1. Mg<sub>2</sub>AlN<sub>2</sub>I (I-4m2, no. 119), Li-for-Mg substitution (LiMg) (4-fold site), site fraction 1/10: r²SCAN theoretical max. energy gap near E<sub>F</sub> 2.470 eV, theoretical E<sub>LUMO</sub> − E<sub>HOMO</sub> 0.000 eV
2. tungsten(IV) sulfide (P6<sub>3</sub>/mmc, no. 194), two-dimensional structure, 2-layer-thick film: optB88-vdW electron affinity χ 4.17 eV; vs experiment: WS2 (R3m): electron affinity 3.62 eV (film, 1 layer, inverse photoemission with UPS)
3. CsCl-type IrAl: GGA-PBE (remark: doubtful) mean density of states in a window of roughly ±0.2 eV centred on E<sub>F</sub> 0.262 states/eV per atom
4. SiC7 (P-42m), Ge substituting for Si, under -1% of biaxial strain in the (001) plane, 1 in 4: GGA-PBE length of lattice vector a 3.773 Å, c lattice constant 3.846 Å, average distance from the dopant site to its 4 nearest neighbors 1.805 Å, atomic volume change ΔΩ/Ω<sub>0</sub> 0.498 %
5. CdZn<sub>3</sub>O<sub>4</sub>(11-20) (P3m1, no. 156), 8.4 Å thick film: PBEsol+D3 electron affinity χ 4.59 eV
6. Si<sub>2</sub>CGe (P6<sub>3</sub>mc, no. 186), neutral Si vacancy (VSi) (4-fold site), simulation box of 32 atoms: GGA-PBE maximum host-atom displacement Δr<sub>max</sub> 0.395 Å
7. WMo2C3 (Cm): PET-OMat-S (machine-learned potential) arithmetic mean of the Voigt and Reuss shear moduli 239.1 GPa, Young's modulus (Voigt–Reuss–Hill average) 585.8 GPa, Poisson's ratio (Voigt–Reuss–Hill average) 0.225, aggregate compressional wave velocity V<sub>P</sub> 7.864 km/s, transverse elastic wave velocity in the polycrystal 4.685 km/s, Debye temperature (elastic) 706.0 K
8. Cu<sub>5</sub>Au<sub>4</sub>Zn<sub>3</sub> (P321, no. 150): GGA-PBE E<sub>form</sub> -0.06 eV/atom